At the PBEsol level, AlCu6 (space group C2/m) shows a density of states within about 0.2 eV of the Fermi level of 0.304 states/eV per atom.
Measurements on RhFe (Pm-3m) find a volume of 13.41 Å³/atom (diffraction). According to rSCAN, B2 RhFe (space group Pm3̄m) has a volume of 13.4 Å³/atom.
At the r2SCAN level, Na₂LiSbSe₄ (space group I4̄) (on the lattice of Na2LiPSe4) shows a hole mass (harmonic mean over directions) of 0.899 m_e and a median energy of the optical transitions of 5.264 eV.
At the PBEsol level, Cu₈Ge (space group I4/mmm) (+0.5% biaxial strain in the (001) plane) shows a volume of 11.9 Å³/atom.
At the r2SCAN level, PdNi₂B (space group Cmcm) (-1% biaxial strain in the (001) plane) shows a density of states within about 0.2 eV of the Fermi level of 0.578 states/eV per atom, an energy relative to the unstrained cell of 1.322 meV/atom and a mean in-plane stress, positive in tension of -2.205 GPa.
At the LDA level, MgCdSn₂O₄ (space group Pmm2) (remark: doubtful: it includes the strain energy of another functional's geometry) shows an energy of formation of -1.62 eV/atom.
According to PBEsol+SOC, SrRu2Pb2 (space group I4/mmm) has a density of states within about 0.2 eV of the Fermi level of 0.614 states/eV per atom.
At the r2SCAN level, Pb₂SnZr₃O₉ (space group P4/mmm) shows an energy of formation of -2.65 eV/atom.
According to r2SCAN, Ag2CdSiO4 (space group I-4) has a lattice constant a of 5.850 Å, a lattice constant c of 6.242 Å, a density of 6.533 g/cm³ and a mean distance to the nearest neighbour of 1.915 Å.
According to r2SCAN, Zn7InN2 (space group P4/mmm) (on the lattice of Mn7InN2) has a calculated band gap of 0.00 eV.
When ScF3 (Pm-3m) is measured, the refractive index is 1.401 (at 589 nm). According to HSE06+BSE, ScF3 (space group P63/mmc) has a binding energy of the lowest direct exciton of 1.418 eV, an energy of the lowest bright exciton of 6.205 eV and a refractive index at 589 nm with excitons of 1.868.
At the PBEsol level, MgSc₂Sn₂ (space group P4/mbm) shows an energy of formation of -0.56 eV/atom.
At the PBEsol level, Ta4Si3P (space group R-3m) shows a volume of 16.4 Å³/atom.
According to PET-OMat-S (machine-learned potential), Cs₂RbKCd₄Sb₄ (space group C2/m) (at 6 GPa) has a volume of 29.5 Å³/atom.
At the r²SCAN+D3(BJ) level, C₁₄H₈O₂ (space group P2₁/c) (at 0.5 GPa) shows a calculated band gap of 2.23 eV.
According to SevenNet-0 (machine-learned potential), Zr₂Ti₂BiSb (space group I4mm) (remark: without LO-TO splitting) has a top optical phonon of 222 cm-1.
According to HLE17, Ba₄Au₂BiP (space group Pmmm) (remark: doubtful) has a hole mass (harmonic mean over directions) of 0.230 m_e.
At the r2SCAN level, Pt3Hg5 (space group Cmmm) (on the lattice of Pt3Ag5) shows a mean distance to the nearest neighbour of 2.779 Å and a mean distance from the Hg site to its 12 nearest neighbours of 2.860 Å.
At the PBEsol level, Sc₈MnCu₂ (space group C2/m) shows a mean distance from the Mn site to its 8 nearest neighbours of 2.688 Å.
At the LDA level, In₂GaPAs₂ (space group I4̄m2) (remark: doubtful: it includes the strain energy of another functional's geometry) shows an energy of formation of -0.23 eV/atom.
At the PBEsol level, PtPd₂Zn₆ (space group C2/m) shows a calculated band gap of 0.00 eV.
According to rVV10, C₁₀H₄I₂N₄S₄ (space group P2₁/c) has a bulk modulus of 13 GPa.
According to RPA@r²SCAN, CoAsO₄ (space group P2/m) has an energy of formation of -1.25 eV/atom.
At the r2SCAN level, ZnMnAsO (space group P4/nmm) (spins parallel) shows a net moment of 1.10 μB/atom.
According to SevenNet-l3i5 (machine-learned potential), La₄Pt₂Pd₂As₃P (space group C2) has a highest zone-centre vibration of the computed cell of 263.8 cm⁻¹ and an energy relative to the Imm2 order of -5.768 meV/atom.
According to r²SCAN+D3(BJ), HfZrTaSe₆ (space group P3m1) has a volume of 24.1 Å³/atom.
At the PBEsol+SOC level, Mn₃Sn (space group Fm3̄m) (-1.5% uniaxial strain along [001]) (remark: not the ground state) shows a net moment of 1.71 μB/atom.
At the PBEsol level, yavapaiite-type SrGeP₂O₈ (space group C2/m) shows a mean electron mass of 0.64 m_e.
At the r²SCAN+rVV10 level, GeSSe (space group P6₃mc) shows an energy of formation of -0.24 eV/atom.
At the SCAN level, KClF₆ (space group R3̄m) shows a calculated band gap of 3.55 eV.
According to LDA, FeN₃O₃Br (space group P6₃mc) (at 3 GPa) (remark: doubtful) has a mean electron mass of 3.72 m_e.
At the PBEsol level, AuAg (space group P4/nmm) shows a density of 14.93 g/cm³, a mean distance to the nearest neighbour of 2.811 Å, a lattice constant a of 3.394 Å, a lattice constant c of 5.885 Å and a shortest distance from Au to another atom of 2.811 Å.